| Formula | Space group | Method | Cell volume per atom [Å3/atom] | experiment |
|---|---|---|---|---|
| Zn4S2SeTe | Pmm2 | DFT-PBEsol | 22.0 | - |
| InBi intermetallic | P4/nmm, tetragonal | DFT-PBEsol | 29.3 | volume = 29.88 Å³/atom (diffraction) |
| InSb-IV | Cmcm | DFT-PBEsol | 27.0 | InSb (F-43m): volume = 34.12 Å³/atom (diffraction) |
| MgSnO2 | Pmm2 | SevenNet-l3i5+D3(BJ) (machine-learned potential) | 16.5 | - |
| rutile-type ZrO2 | - | DFT-PBE | 13.1 | ZrO2 (P21/c): volume = 11.88 Å³/atom (diffraction) |
| Ga5P2As2Sb | R3m | PET-MAD-S 1.6+D3(BJ) (machine-learned potential) | 22.5 | - |
| FePt | Imm2 | DFT-PBEsol | 13.4 | FePt (P4/mmm): volume = 13.70 Å³/atom (diffraction) |
| NaLiO (sodium lithium oxide) | I4/mmm, tetragonal | MACE-MPA-0+D3(BJ) (machine-learned potential) | 15.0 | - |